Experimentally, unstrained TeO3 (R-3c) has an optical gap of 3.1 eV (at an unstated temperature, by diffuse reflectance). GW (G0W0 from PBE) gives TeO3 (space group R-3c) (-4.5% biaxial strain in the (0001) plane) a theoretical band gap Eg of 2.79 eV. DFT (PBEsol) predicts that ZrFe2BaO6 (space group R3, #146) has a theoretical band gap Eg of 0.80 eV. revTPSS gives MnPC (space group Pmm2, #25) (cell parameters taken from RePC) a theoretical band gap Eg of 0.00 eV. DFT (PBE) gives Cd4Mn2S3Se3 (space group P3m1) (on the lattice of Cd4Zn2S3Se3) a theoretical band gap Eg of 0.16 eV.